First-principles data

When Na2AgP (Cmcm) is calculated with GW (G₀W₀@r²SCAN), the calculated band gap is 1.2 eV.
We ran revM06 on Ga₂GeSe (I4̄2d) and found that its calculated smallest valence-to-conduction band gap at the same k-point is 2.530 eV.
We ran DFT-r2SCAN on HgZn₇S₆Se₂ (P3m1) (remark: without LO-TO splitting) and found that its highest-frequency Γ mode without LO–TO splitting is 337 cm-1.
We ran SevenNet-0 (machine-learned potential) on ZrNbAlC (P3̄m1) (remark: without LO-TO splitting) and found that its highest-frequency Γ mode without LO–TO splitting is 539 cm-1.
We ran DFT-r2SCAN on ordered Ge₀.₂₅Si₀.₇₅ (P6̄m2) and found that its lattice parameter a is 3.866 Å, its cell parameter along the c axis is 12.78 Å, its ρ_calc is 3.150 g/cm3, its mean nearest-neighbour distance is 2.367 Å, its shortest Si nearest-neighbour distance is 2.360 Å and its distance from Si to its farthest first-shell neighbor is 2.413 Å.
We ran HISS+SOC on CdZrPbO₅ (P1̄) and found that its calculated band gap is 3.4 eV.
We ran DFT-PBEsol on In₅As₃SO₂ (Pmm2) (+0.8% axial strain in the [100] direction) and found that its lowest optical phonon frequency at Γ (imaginary shown as negative) is -26.53 cm-1.
We ran DFT (LDA) on K2TlInO4 (P2/m) (remark: doubtful: it includes the strain energy of another functional's geometry) and found that its formation enthalpy is -1.7 eV atom⁻¹.
We ran HISS on TiS3 (P21/m) and found that its calculated band gap is 1.5 eV. As measured, it has a band gap of 0.9 eV (77 K, photocurrent spectroscopy).
We ran rigid-ion Morse (force field) on SrAl₂TiO₆ (R3̄) and found that its K0 is 104 GPa.
When YMgPd₆ (P4/mmm) is calculated with DFT-HSE06, the calculated band gap is 0.0 eV.
When CaFe₂Si₂ (I4/mmm) (-1% axial strain in the [100] direction) is calculated with DFT-HSE06, the mean density of states in a window of roughly ±0.2 eV centred on EF is 0.399 states/eV per atom, the spin polarisation near the Fermi level is -14.94 % and the largest local spin magnetic moment μ_spin is 3.021 Bohr magnetons.
We ran DFT (LDA) on Sn7Ge6Si3 (Pm) and found that its formation enthalpy is 0.1 eV atom⁻¹.
When Mo₂Ta₂C₃ (C2/m) is calculated with DFT-HSE06, the average volume per atom is 12 A^3/atom.
We ran AM05 on K₂TlInCl₈ (I4̄) (pressure: 2 GPa) and found that its calculated smallest valence-to-conduction band gap at the same k-point is 2.690 eV.
We ran DFT-PBEsol on CuHg2GaTe3S (Cm) (+1.2% biaxial strain in the (001) plane) (remark: without LO-TO splitting) and found that its highest-frequency Γ mode without LO–TO splitting is 282 cm-1.